Crystal	Space group	Case	Theory	Remark	Result	measured
Ag2CdSiSe2S2	C2	-	DFT-HSE06	-	computed direct gap E_g^dir 1.84 eV; computed E_gap with SO coupling 1.68 eV; density ρ 4.98 g/cc; ΔE vs. competing phases 33 meV atom⁻¹	-
HoClF2	Pnma	-	DFT-HSE06	4f levels left out	computed direct gap E_g^dir 6.97 eV	-
chalcopyrite In0.5Al0.5As	-	-	DFT-HSE06	-	computed direct gap E_g^dir 1.57 eV; computed E_gap with SO coupling 1.47 eV	-
beta-SnSe	Cmcm	-	DFT-HSE06	-	computed direct gap E_g^dir 0.66 eV; computed E_gap with SO coupling 0.49 eV	SnSe (orthorhombic (GeS-type, Pnma)): smallest direct gap = 1.07 eV (single crystal, 20 K, photoreflectance); SnSe (phase not stated): band gap = 0.9 eV (indirect, bulk)
Sn2As2Se5	P-3m1	-	HSE06+D3	-	computed direct gap E_g^dir 0.43 eV; computed E_gap with SO coupling 0.21 eV; density ρ 6.21 g/cc; ΔE vs. competing phases 91 meV atom⁻¹	-
α-Bi2Te3	-	no spin	r²SCAN+rVV10	-	computed direct gap E_g^dir 0.69 eV	Bi2Te3 (R-3m): smallest direct gap = 0.18 eV
AgPtAsS2	Cmc21	-	DFT-HSE06	-	computed direct gap E_g^dir 1.12 eV; computed E_gap with SO coupling 0.69 eV	-
Ag2CdSiO4	I-4	-	DFT-HSE06	-	computed direct gap E_g^dir 2.23 eV; computed E_gap with SO coupling 1.23 eV	-